Crystal	Space group	System	measured	Functional	Theoretical VBM–CBM gap [eV]
hexagonal Ge2Sb2Te5	P-3m1	-1% uniaxial strain along [11-20]	unstrained Ge2Sb2Te5 (hexagonal, P-3m1): optical gap 0.5 eV	optB88-vdW	0.39
paraelectric lithium niobate	-	-	LiNbO3 (R3c): band gap 4.09 eV (UV absorption edge)	HSE06@PBE	4.62